Simulation summary

YCo2P2 [No. 139] ((100) plane strained biaxially by -0.8%) was studied in PBEsol, where its net moment equals 0.23 μB/atom. Within r²SCAN, fct CoPt (uniaxial [110] strain of -1.2%) is found to have a net moment of 1.21 μB/atom. In experiments on unstrained CoPt (P4/mmm), the net moment is 1.2 μB/atom. Within PBEsol+SOC, Heusler MnCo2Si [Fm-3m] is found to have a net moment of 1.25 μB/atom. In experiments on it, the saturation moment per atom is 1.25 μB (L2_1 Heusler). CsOsF6 [R-3m] (on the lattice of FrOsF6) was studied in r²SCAN, where its net moment equals 0.38 μB/atom. Within r²SCAN, CoWN2 [No. 186] (remark: not the ground state) is found to have a net moment of 0.67 μB/atom. FeMn [No. 221] was studied in HSE12, where its net moment equals 3.75 μB/atom. FeCo2NiN [No. 123] was studied in r²SCAN, where its net moment equals 1.34 μB/atom. Mn3AsTe4 [No. 121] was studied in PBEsol (remark: not the ground state), where its net moment equals 1.73 μB/atom. Within LDA, Fr2RhF5 [P4/mmm] (-1% biaxial strain in the (001) plane) is found to have a net moment of 0.04 μB/atom. Within PBEsol+U, rhombohedral perovskite lanthanum chromite (remark: not the ground state) is found to have a net moment of 0.60 μB/atom. Within PBEsol, manganese hexafluorotitanate [No. 225] (uniaxial [111] strain of +2%) is found to have a net moment of 0.62 μB/atom. Within PBEsol, Sc2V2O7 [No. 12] is found to have a net moment of 0.18 μB/atom. Cs2MoF5 [No. 123] ((001) plane strained biaxially by -1.5%) was studied in r²SCAN (remark: not the ground state), where its net moment equals 0.38 μB/atom. Ta2Mn3Si [No. 166] was studied in r²SCAN, where its net moment equals 0.67 μB/atom. Within PBEsol, TiCo2Ge [Fm-3m] (+1% biaxial strain in the (110) plane) is found to have a net moment of 0.50 μB/atom. When unstrained TiCo2Ge (L2_1, Fm-3m) is measured, the saturation moment per atom is 0.485 μB. Within PBEsol, Sr2CaRuO6 [No. 87] is found to have a net moment of 0.20 μB/atom. Cu2FeGeSe4 [No. 121] was studied in PBEsol, where its net moment equals 0.00 μB/atom. Within PBEsol, ordered LaCo4Al0.5Ga0.5 [No. 71] is found to have a net moment of 0.66 μB/atom. Cr2MoFe [No. 225] (at the lattice parameters of V2MoFe) was studied in PBEsol, where its net moment equals 0.53 μB/atom. CoIn [No. 221] was studied in r²SCAN+rVV10, where its net moment equals 0.37 μB/atom. Co4GaSn3 [No. 47] was studied in r²SCAN+rVV10, where its net moment equals 0.42 μB/atom. K2GaCoO4 [No. 6] (at the lattice parameters of K2AuCoO4) was studied in PBEsol, where its net moment equals 0.00 μB/atom. BaSr2NiS4 [No. 15] was studied in GAM (remark: not the ground state), where its net moment equals 0.25 μB/atom. Within r²SCAN+rVV10, copper chromium diselenide [No. 160] (at p = 5 GPa) is found to have a net moment of 0.75 μB/atom.